DFT results

Crystal, Space group, System, Theory, Remark, Result, measured
orthorhombic KH₂I, "Pmmn, No. 59", -, LDA, -, me* 0.46 m_e, -
tetragonal ordered Al₀.₅In₀.₅N, "P4̄m2, No. 115", uniaxially strained by +3% along [100], r²SCANh, -, theoretical bandgap energy 2.1 eV, "Al0.5In0.5N (alloy, wurtzite, P63mc): optical gap 2.56 eV (film, sputtered on sapphire, degenerate n-type 10^20-10^21 cm-3, Burstein-Moss shifted)"
trigonal MgHg₂Zn₃S₆, "P3m1, No. 156", -, r2SCAN, without LO-TO splitting, highest phonon wavenumber at q = 0 (without LO–TO splitting) 388 1/cm, -
rhombohedral HgBe₄STe₄, "R3m, No. 160", -, PET-MAD-S 1.6 (machine-learned potential), without LO-TO splitting, highest phonon wavenumber at q = 0 (without LO–TO splitting) 567 1/cm, -
Ga3NP2, Imm2, -, AM05, -, theoretical smallest direct gap 0.345 eV, -
monoclinic InAlBAs₃, "Cm, No. 8", -, PET-MAD-S 1.6 (machine-learned potential), without LO-TO splitting, highest phonon wavenumber at q = 0 (without LO–TO splitting) 591 1/cm, -
WMoS2Se2, P-6m2, -, optB88-vdW, -, me* 0.45 m_e, -
trigonal Sr₃SSe₂, "P3̄m1, No. 164", -, PBEsol, without LO-TO splitting, highest phonon wavenumber at q = 0 (without LO–TO splitting) 231 1/cm, -
cubic CrAu₃, "Pm3̄m, No. 221", -, SevenNet-l3i5 (machine-learned potential), -, atomic volume 18 Å3/atom, -
CaCu5-type SrPt₅, -, -, HSE06, -, atomic volume 19 Å3/atom, volume 18.35 Å³/atom (diffraction)
tetragonal MoRu₂Ag, "P4/mmm, No. 123", -, r2SCAN, -, formation energy 0.3 eV atom⁻¹, -
cubic VMnFeSn, "F4̄3m, No. 216", cell parameters taken from TaMnFeSn, PBEsol, -, density of states within about 0.2 eV of the Fermi energy 0.321 states/eV per atom; mean magnitude of the group velocity on the Fermi surface 1.865 10⁵ m/s; maximum local spin moment 0.001 μ_B, -
Pb2CdS3, Immm, +4.5% biaxial strain in the (001) plane, PBEsol, doubtful, mean clamped-ion dielectric constant 14.17; zero-frequency electronic refractive index (directional average) 3.765, -
cubic In₃Pb, "Pm3̄m, No. 221", -, HSE06, doubtful, density of states within about 0.2 eV of the Fermi energy 0.318 states/eV per atom; mean magnitude of the group velocity on the Fermi surface 13.41 10⁵ m/s, -
orthorhombic Li₃Ta₂NbO₉, "Cmmm, No. 65", -, PBEsol, -, atomic volume 12 Å3/atom, -
tetragonal ordered GaP₀.₂₅As₀.₅Sb₀.₂₅, "I4̄2m, No. 121", -, HSE06, -, theoretical smallest direct gap 1.290 eV, -
cubic KRb₂P, "Fm3̄m, No. 225", -, PET-OMat-S+D3(BJ) (machine-learned potential), -, lowest zone-center optical phonon frequency (negative if imaginary) 76.57 1/cm, -
BaPbTe2, R-3m, -, HISS, -, theoretical bandgap energy 2.4 eV, -
KBr3, P-1, -, PET-OMAD-S (machine-learned potential), -, lowest zone-center optical phonon frequency (negative if imaginary) 18.59 1/cm, -
cubic V₃P, "Pm3̄n, No. 223", -, AM05, -, formation energy -0.8 eV atom⁻¹, -
CdBiSbF8, Cm, -, r²SCAN+D3(BJ), -, density 5.876 g/cm³; mean NN distance 2.112 Å; unit-cell edge length b 7.284 Å; β (conventional cell) 109.1 °; mean bond length between the Cd site and its 6 nearest neighbours 2.225 Å, -
MgZr3, Pmm2, -, EAM (force field), -, lowest zone-center optical phonon frequency (negative if imaginary) 77.90 1/cm, -
monoclinic Pb₂CaSnTe₄, "P2/m, No. 10", -, AM05, -, formation energy -0.6 eV atom⁻¹, -
ZrTe2, R-3m, -1% biaxial strain in the (0001) plane, LDA, without LO-TO splitting, highest phonon wavenumber at q = 0 (without LO–TO splitting) 219 1/cm, -